In experiments on unstrained ZrO2 (P21/c), the volume is 11.74 Å³/atom (diffraction). When monoclinic ZrO₂ (+2% strain applied along the [001] axis) is calculated with MACE-MPA-0 (machine-learned potential), the V/N is 12 Å³ per atom. When Cu₂HN (R3m, #160) is calculated with PET-MAD-S 1.6 (machine-learned potential) (remark: without LO-TO splitting), the highest optical phonon frequency at Γ is 2979 1/cm. We ran PET-MAD-S 1.6+D3(BJ) (machine-learned potential) on In3GaSe3S (P3m1) and found that its V/N is 27 Å³ per atom. When Sr₂ZrSnO₆ (C2/m, #12) (biaxially strained by +1.5% in the (001) plane, cell otherwise fixed) is calculated with PBE, the ⟨d_NN⟩ is 2.201 Å, the shortest Sn–neighbor distance in the first coordination shell is 2.109 Å and the longest Sn bond length in the first coordination shell is 2.110 Å.